DFT results

- B2AlPSb2 (space group I-4m2): PET-OMat-S (machine-learned potential) elastic constant C44 46.21 GPa, Poisson's ratio (Hill average) 0.296, Vickers hardness (empirical estimate) 6.079 GPa, longitudinal speed of sound in a polycrystal 5.453 km/s, transverse speed of sound in a polycrystal 2.933 km/s, elastic Debye temperature 364.7 K
- rocksalt AgCl, external pressure of 4 GPa: DFT (LDA) volume 18 Å³/atom; vs observed: AgCl (Fm-3m) at ambient pressure: volume = 21.33 Å³/atom (diffraction)
- NaNCO (space group R3m, rhombohedral): DFT (PBEsol) (remark: without LO-TO splitting) top optical phonon 2268 cm-1
- cubic TiC, external pressure of 6 GPa: DFT (PBEsol) density of states within about 0.2 eV of the Fermi level 0.148 states/eV per atom, Drude plasma energy (mean over directions) 3.595 eV, resistivity times mean free path, ρλ (mean over directions) 23.94 10⁻¹⁶ Ω m²
- monteponite (CdO), external pressure of 2 GPa: WC (remark: doubtful) density of states within about 0.2 eV of the Fermi level 0.043 states/eV per atom
- cubic ScN, external pressure of 3 GPa: PET-OMAD-S (machine-learned potential) (remark: without LO-TO splitting) top optical phonon 350 cm-1; vs observed: ScN (Fm-3m): highest zone-centre phonon = 340.7 cm⁻¹ (film, spectroscopic ellipsometry)
- TiSiC2 (space group P-4m2, tetragonal): hybrid DFT (HSE06) calculated smallest direct gap 1.061 eV
- LiBSiO4 (space group I-4, tetragonal), +0.8% (001) biaxial strain: PET-OMAD-S (machine-learned potential) energy relative to the unstrained cell 0.544 meV/atom, mean in-plane stress, positive in tension 1.135 GPa
- NbSiC (space group P4/nmm, tetragonal): DFT (PBEsol) lowest optical phonon at the zone centre (negative if imaginary) 113.8 cm⁻¹
- rock-salt LiCl (space group Fm-3m), at 5 GPa: r2SCAN+D3(BJ) volume 15 Å³/atom; vs observed: LiCl (Fm-3m) at ambient pressure: volume = 17.00 Å³/atom (diffraction)
- B1 CaSe: DFT (PBEsol) volume 25 Å³/atom
- AlHfCN (space group R3m, rhombohedral): DFT (r2SCAN) volume 11 Å³/atom